gamma-TiAl (P4/mmm) was studied in DFT-PBEsol, where its atomic volume equals 15.8 Å³/atom.
InAl2As2Sb (Imm2) (+1.6% uniaxial deformation along [010]) was studied in LAK, where its calculated minimum direct band gap equals 1.109 eV.
Within DFT-PBE, CrMn2Se3 (C2/m) is found to have a density of states N(E) averaged over approximately EF ± 0.4 eV of 0.483 states/eV per atom, a spin polarisation near the Fermi level of -50.16 % and a largest atomic spin magnetic moment of 3.762 Bohr magnetons.
NbZrO4 (P-4m2) (biaxially strained by +1.2% in the (001) plane) was studied in DFT-PBE, where its calculated band gap equals 0.00 eV.
CsLi3S2 (P-3m1) (biaxially strained by +2% in the (0001) plane) was studied in HSE06@PBE, where its calculated minimum direct band gap equals 3.769 eV.
TaNbN2 (Pmma) was studied in DFT-r2SCAN, where its cell parameter a equals 5.608 Å, its cell length b equals 2.961 Å, its cell length c equals 5.130 Å, its theoretical density equals 11.77 g/cm³, its average nearest-neighbour interatomic distance equals 2.208 Å and its minimum first-shell coordination distance d_min of Ta equals 2.205 Å.
Within HSE06@PBE, GaAlN2 (Cm) is found to have a calculated band gap of 4.04 eV.
GeSi7C8 (P3m1) was studied in MACE-MPA-0 (machine-learned potential), where its VRH shear modulus G equals 153.9 GPa, its E_VRH equals 371.2 GPa, its c11 equals 438.4 GPa, its c12 equals 130.6 GPa, its c13 equals 59.01 GPa and its c33 equals 518.6 GPa.
Nb4CN3 (Cmmm) (+3% shear strain between [001] and [100]) was studied in vdW-DF, where its density of states N(E) averaged over approximately EF ± 0.2 eV equals 0.433 states/eV per atom, its strain energy per atom equals 6.077 meV atom⁻¹ and its shear stress component equals 5.697 GPa.
Within DFT-r2SCAN, Cd2V4O9F2 (Cm) is found to have a largest atomic spin magnetic moment of 1.120 Bohr magnetons.
A sheet of WMoSe3Te was studied in DFT-PBEsol (remark: doubtful), where its valence band maximum below the vacuum level equals 5.32 eV.
Within GW (G0W0@PBE), InP is found to have a calculated band gap of 1.10 eV. As measured, it has a band gap of 1.35 eV (sphalerite, at Γ).
Within DFT-PBEsol, HfTiGeSi3 (C2) is found to have a cell parameter a of 4.938 Å, a cell length b of 8.442 Å, a cell length c of 5.022 Å, a theoretical density of 6.977 g/cm³, an average nearest-neighbour interatomic distance of 2.596 Å and an angle between the a and c axes of the conventional cell of 119.4 degrees.
Within DFT-PBE, MnZnOS (P3m1) (-2.25% uniaxial deformation along [0001]) (remark: without LO-TO splitting) is found to have an ω_max(Γ) of 439 cm⁻¹.
Al3P2As (P3m1) (+0.75% biaxial strain in the (10-10) plane) was studied in PET-MAD-S 1.6 (machine-learned potential) (remark: without LO-TO splitting), where its ω_max(Γ) equals 433 cm⁻¹.
Within PET-MAD-S 1.6 (machine-learned potential), Sr4HgCdGe2 (R-3m) is found to have an atomic volume of 30.1 Å³/atom.
Within DFT-PBE, Ga4SbAs3 (P-43m) (remark: doubtful) is found to have a lowest optical phonon frequency at Γ (imaginary shown as negative) of 65.63 cm⁻¹.
NaAg2SbS4 (I-42m) was studied in PET-OMAD-S (machine-learned potential), where its bulk modulus equals 39 GPa.
Within DFT-r2SCAN, LaScO3 (P3m1) (at 3 GPa) is found to have an electron effective mass of 1.04 mₑ.
Within HSE06@PBE, Rb2KAsF6 (Fm-3m) (under +0.75% shear between [001] and [110]) (remark: doubtful: the k-points may have missed a band edge, or a crossing of bands) is found to have a calculated band gap of 5.96 eV.
cubic SnTe was studied in DFT-r2SCAN, where its VRH shear modulus G equals 31.10 GPa, its E_VRH equals 75.59 GPa, its c11 equals 127.5 GPa, its c12 equals 2.68 GPa, its c44 equals 18.72 GPa and its Poisson's ratio (Voigt–Reuss–Hill average) equals 0.215. Experiment gives it a shear modulus of 19.7 GPa (ultrasonic pulse echo), a Young's modulus of 51.2 GPa (ultrasonic pulse echo), a C11 of 109.3 GPa (298 K), a C12 of 7.5 GPa (298 K), a C44 of 11.72 GPa (298 K) and a Poisson's ratio of 0.267 (isotropic average of measured elastic constants).
cubic perovskite PbTiO3 was studied in WC, where its hole effective mass (harmonic mean over directions) equals 0.435 mₑ.
A sheet of As2Se3 (+2.4% biaxial strain in its plane) was studied in DFT-PBEsol (remark: without LO-TO splitting), where its ω_max(Γ) equals 288 cm⁻¹.
Within PBE+D3, SnGe3O8 (Immm) is found to have a hole effective mass (harmonic mean over directions) of 1.337 mₑ.